FeSi-type ruthenium monosilicide (space group P2_13, no. 198), under biaxial strain of +1% in the (001) plane by DFT (PBEsol) → density 8.238 g/cm³, mean distance to the nearest neighbour 2.385 Å, shortest distance from Si to its first shell of neighbours 2.385 Å, longest distance from Si to its first shell of neighbours 2.949 Å, strain normal to the (001) plane -1.056 % [lab value: unstrained RuSi (FeSi type, P213): density = 8.25 g/cm³]
HfO4V (space group Pmn2_1, no. 31) by DFT (PBEsol) → density 7.333 g/cm³, mean distance to the nearest neighbour 1.925 Å, lattice constant a 3.098 Å, lattice constant b 9.284 Å, lattice constant c 4.621 Å, mean distance from the Hf site to its 6 nearest neighbours 2.061 Å
Al5GaN6 (space group P3m1, no. 156) by r2SCAN meta-GGA → density 3.782 g/cm³, mean distance to the nearest neighbour 1.896 Å, lattice constant a 3.118 Å, lattice constant c 15.05 Å, mean distance from the Al site to its 4 nearest neighbours 1.894 Å
Cd3Cu3P4 (space group P-43m, no. 215) by DFT (PBEsol) → density 5.927 g/cm³, mean distance to the nearest neighbour 2.437 Å, lattice constant a 5.673 Å, mean distance from the Cd site to its 8 nearest neighbours 2.753 Å
InN (space group F-43m) by DFT (PBEsol) → density 6.936 g/cm³, mean distance to the nearest neighbour 2.156 Å, lattice constant a 4.978 Å, shortest distance from In to another atom 2.156 Å [lab value: density = 6.97 g/cm³ (cubic, X-ray), a = 4.98 Å (3C, 298 K)]
OPb3Sn (space group Pm-3m, no. 221) by DFT (PBEsol) → density 10.05 g/cm³, mean distance to the nearest neighbour 2.706 Å, lattice constant a 4.999 Å, mean distance from the Pb site to its 2 nearest neighbours 2.499 Å
TiP-type zirconium monophosphide by DFT (PBEsol) → density 5.597 g/cm³, mean distance to the nearest neighbour 2.595 Å, lattice constant a 3.663 Å, lattice constant c 12.48 Å, mean distance from the Zr site to its 6 nearest neighbours 2.630 Å [lab value: density = 5.57 g/cm³ (β, X-ray), a = 3.677, c = 12.53 Å (β, γ'-MoC type)]
PbSi3C3Sn (space group Cm) by DFT (PBEsol) → density 6.062 g/cm³, mean distance to the nearest neighbour 2.008 Å, lattice constant a 15.45 Å, lattice constant b 3.154 Å, lattice constant c 5.309 Å, β of the conventional cell 109.1 °
Mn3O6Ti (space group R3, no. 146) by DFT (PBE) → density 4.869 g/cm³, mean distance to the nearest neighbour 1.940 Å, lattice constant a 5.064 Å, lattice constant c 14.22 Å, mean distance from the Mn site to its 6 nearest neighbours 2.081 Å
Sr3Hf2NbO9 (space group P4/mmm) by DFT (PBE) → density 6.811 g/cm³, mean distance to the nearest neighbour 2.221 Å, lattice constant a 4.110 Å, lattice constant c 12.37 Å, mean distance from the Nb site to its 6 nearest neighbours 2.047 Å
Ce2O2Sb (space group I4/mmm, no. 139) by DFT (PBEsol) → density 7.395 g/cm³, mean distance to the nearest neighbour 2.526 Å, lattice constant a 3.936 Å, lattice constant c 12.58 Å, mean distance from the Sb site to its 22 nearest neighbours 3.693 Å [lab value: a = 4.012, c = 13.697 Å (diffraction)]
CdZnS2 (space group P-4m2) by DFT-LDA → density 4.761 g/cm³, mean distance to the nearest neighbour 2.354 Å, lattice constant a 3.884 Å, lattice constant c 5.594 Å, mean distance from the Zn site to its 4 nearest neighbours 2.311 Å
palladium monosilicide (space group P2_13, no. 198) by DFT (PBE) → density 7.684 g/cm³, mean distance to the nearest neighbour 2.579 Å, lattice constant a 4.881 Å, mean distance from the Pd site to its 13 nearest neighbours 2.803 Å [lab value: PdSi (MnP type, Pnma): density = 7.62 g/cm³ (X-ray density)]
B2CGeHg (space group Pmn2_1, no. 31) by DFT (PBEsol) → density 7.037 g/cm³, mean distance to the nearest neighbour 1.944 Å, lattice constant a 2.833 Å, lattice constant b 11.51 Å, lattice constant c 4.442 Å, mean distance from the Hg site to its 9 nearest neighbours 2.864 Å
vanadium (space group Im-3m, no. 229) by DFT (PBE) → density 6.244 g/cm³, mean distance to the nearest neighbour 2.601 Å, lattice constant a 3.004 Å, mean distance from the V site to its 8 nearest neighbours 2.601 Å [lab value: density = 6 g/cm³ (298 K), a = 3.03 Å (bcc)]
C2Cr2NbTi (space group P4mm, no. 99) by DFT (PBEsol) → density 6.769 g/cm³, mean distance to the nearest neighbour 1.996 Å, lattice constant a 3.061 Å, lattice constant c 7.038 Å, mean distance from the Nb site to its 5 nearest neighbours 2.161 Å
Al4As2PSb (space group Pm, no. 6) by DFT (PBE) → density 3.492 g/cm³, mean distance to the nearest neighbour 2.468 Å, lattice constant a 7.101 Å, lattice constant b 4.101 Å, lattice constant c 7.109 Å, β of the conventional cell 109.4 °
B3N8Ta3 (space group P-6, no. 174) by DFT (PBEsol) → density 7.314 g/cm³, mean distance to the nearest neighbour 1.685 Å, lattice constant a 7.610 Å, lattice constant c 3.112 Å, mean distance from the Ta site to its 4 nearest neighbours 1.923 Å
ordered ZnSe0.4Te0.6 (space group Cm, no. 8) by DFT (PBE) → density 5.328 g/cm³, mean distance to the nearest neighbour 2.545 Å, lattice constant a 14.08 Å, lattice constant b 4.253 Å, lattice constant c 10.39 Å, β of the conventional cell 119.7 °
chromium tetraboride (space group Pnnm, no. 58) by DFT (PBE) → density 4.302 g/cm³, mean distance to the nearest neighbour 1.794 Å, lattice constant a 4.720 Å, lattice constant b 5.469 Å, lattice constant c 2.848 Å, mean distance from the Cr site to its 12 nearest neighbours 2.172 Å [lab value: density = 4.25 g/cm³ (orthorhombic), a = 4.747, b = 5.48, c = 2.868 Å (single crystal, single-crystal X-ray diffraction, on the paper's own axes)]
Ir6Li6Zn2SnGe (space group Fmm2) by DFT-LDA → density 11.81 g/cm³, mean distance to the nearest neighbour 2.545 Å, lattice constant a 8.464 Å, lattice constant b 10.81 Å, lattice constant c 9.317 Å, mean distance from the Ir site to its 12 nearest neighbours 2.658 Å
magnesium tin nitride (space group R3m, no. 160) by DFT (PBE) → density 4.925 g/cm³, mean distance to the nearest neighbour 2.062 Å, lattice constant a 3.433 Å, lattice constant c 16.95 Å, mean distance from the Sn site to its first shell of neighbours 2.005 Å
ZrWPBr (space group Pmm2) by DFT (PBE) → density 6.450 g/cm³, mean distance to the nearest neighbour 2.613 Å, lattice constant a 3.386 Å, lattice constant b 3.529 Å, lattice constant c 8.315 Å, mean distance from the W site to its 4 nearest neighbours 2.470 Å
tungsten triselenide (space group P4/nmm, no. 129) by DFT (PBE) → density 4.595 g/cm³, mean distance to the nearest neighbour 2.359 Å, lattice constant a 6.702 Å, lattice constant c 6.770 Å, mean distance from the Se site to its first shell of neighbours 2.415 Å